First-principles data

| Crystal | Space group | Case | Functional | Result | measured |
|---|---|---|---|---|---|
| Bi<sub>2</sub>Mo<sub>3</sub>O<sub>12</sub> | P2<sub>1</sub>/c, monoclinic | on the r2SCAN structure | LC-ωPBE | calculated E<sub>g</sub>^dir 8.71 eV | band gap = 2.88 eV |
| rock-salt LaN | Fm-3m | - | B3LYP | mean atomic volume 19.1 Å³/atom | volume = 18.30 Å³/atom (diffraction) |